DFT results

With r2SCAN meta-GGA, we obtain for Y₄Ni₂C₅ (No. 25) a heat of formation of -0.47 eV atom⁻¹.
Calculations on ZrNbZn₄ (No. 216) with DFT (PBEsol) yield a heat of formation of -0.24 eV atom⁻¹.
With vdW-DF-cx, we obtain for PbTa2S4 (R-3m) a heat of formation of -1.03 eV atom⁻¹.
With DFT (PBEsol), we obtain for CaPd₃Be₂ (No. 191) a heat of formation of -0.64 eV atom⁻¹.
Calculations on half-Heusler MgPdSb (No. 216) with r2SCAN meta-GGA yield a heat of formation of -0.67 eV atom⁻¹.
With r²SCAN+D4, we obtain for WOBr3 (Immm) a heat of formation of -1.09 eV atom⁻¹. When WOBr3 (phase not stated) is measured, the formation enthalpy is -527 kJ/mol (single crystal).
With r2SCAN meta-GGA, we obtain for SrCaTl₁₄ (No. 187) a heat of formation of -0.14 eV atom⁻¹.
With r2SCAN meta-GGA, we obtain for HgTiO3 (R3c) a heat of formation of -2.09 eV atom⁻¹.
With r2SCAN meta-GGA, we obtain for NaBiP₂Se₆ (No. 4) a heat of formation of -0.44 eV atom⁻¹.
With r²SCAN+rVV10, we obtain for KBiF₆ (No. 206) a heat of formation of -2.42 eV atom⁻¹.
With r2SCAN meta-GGA, we obtain for ScAuSi (P-6m2) a heat of formation of -0.80 eV atom⁻¹.
Calculations on Sr8H8I5Br3 (Pm) with r²SCAN+rVV10 yield a heat of formation of -1.47 eV atom⁻¹.
Calculations on RhPo₂ (No. 205) with r2SCAN meta-GGA yield a heat of formation of -0.24 eV atom⁻¹.
With DFT (PBEsol), we obtain for Sc3BeC4 (Immm) a heat of formation of -0.47 eV atom⁻¹.
With r2SCAN meta-GGA, we obtain for HfTiO₄ (No. 13) a heat of formation of -3.54 eV atom⁻¹. In experiments on HfTiO4 (orthorhombic alpha-PbO2 type, disordered, Pbcn), the formation enthalpy is -2034 kJ/mol (powder, 298 K, oxide-melt solution calorimetry with tabulated oxide enthalpies).
With r2SCAN meta-GGA, we obtain for SrHg₃Bi (No. 107) a heat of formation of -0.38 eV atom⁻¹.
Calculations on Li6Mg3N4 (P3m1) with r2SCAN meta-GGA yield a heat of formation of -0.65 eV atom⁻¹.
With r2SCAN meta-GGA, we obtain for Li5ReO6 (P3112) a heat of formation of -2.15 eV atom⁻¹.
Calculations on Li2CrO3 (C2/c) with r²SCAN+U yield a heat of formation of -2.25 eV atom⁻¹.
Calculations on Li₄CaSeS₂ (No. 166) with HSE06 hybrid DFT yield a heat of formation of -1.64 eV atom⁻¹.
With r²SCAN+rVV10, we obtain for Cs2CeI6 (Fm-3m) a heat of formation of -1.58 eV atom⁻¹.
With r²SCAN+rVV10, we obtain for MgSn₂Br₄Cl₂ (No. 12) a heat of formation of -1.21 eV atom⁻¹.
With r2SCAN meta-GGA, we obtain for L12 Fe₃Ga (No. 221) a heat of formation of -0.13 eV atom⁻¹.
With DFT (PBEsol), we obtain for β-MoGe₂ (No. 139) a heat of formation of -0.24 eV atom⁻¹.